Calculated properties

compound  space group  functional  result  experimental value
MnFeNi  P3m1, trigonal  PBEsol  electronic density of states near the Fermi level (within about 0.2 eV) 1.277 states/eV per atom; average Fermi velocity 2.806 10⁵ m/s; modulus of rigidity (Hill average) 146.4 GPa; Hill-averaged Young's modulus 374.3 GPa; elastic stiffness c11 534.7 GPa; elastic stiffness c12 196.4 GPa  MnFeNi (alloy, Fm-3m): shear modulus = 76.1 GPa (293 K)
ordered Ta₀.₅Nb₀.₅N  Pmma, orthorhombic  LDA  electronic density of states near the Fermi level (within about 0.4 eV) 0.185 states/eV per atom  -